MgTe (Cmc2$_{1}$) by r²SCAN+rVV10 => ΔH$_{f}$ -0.96 eV per atom [expt.: MgTe (P63mc): formation enthalpy = -208 kJ/mol (powder, tabulated experimental enthalpy)]
AgTaSb2Te6 (P63/mcm) by r²SCAN+rVV10 => ΔH$_{f}$ 0.01 eV per atom
TaSi (C2/m) by DFT (r2SCAN) => ΔH$_{f}$ -0.39 eV per atom
N$_{6}$TaTi$_{2}$V (Cmcm) by DFT (r2SCAN) => ΔH$_{f}$ -1.16 eV per atom
H$_{5}$In$_{2}$O$_{10}$Tl$_{3}$ (Pnma) by r²SCAN+rVV10 => ΔH$_{f}$ -1.21 eV per atom
FeO$_{4}$Os (P2$_{1}$2$_{1}$2) by r²SCAN+U => ΔH$_{f}$ -1.43 eV per atom
Ba$_{2}$S$_{5}$Y$_{2}$ (I4/mmm) by DFT (r2SCAN) => ΔH$_{f}$ -2.14 eV per atom
AlN$_{5}$Ni$_{2}$Zr$_{2}$ (Amm2) by DFT (r2SCAN) => ΔH$_{f}$ -0.96 eV per atom
LaO$_{6}$TaTc (C2/m) by DFT (r2SCAN) => ΔH$_{f}$ -2.87 eV per atom
Al$_{12}$Na$_{9}$Ni$_{7}$O$_{36}$ (Amm2) by DFT (r2SCAN) => ΔH$_{f}$ -2.23 eV per atom
Be4SiO3N2 (Cmc21) by DFT (r2SCAN) => ΔH$_{f}$ -2.32 eV per atom
Ge$_{2}$Pt$_{3}$ (Pnma) by DFT (r2SCAN) => ΔH$_{f}$ -0.29 eV per atom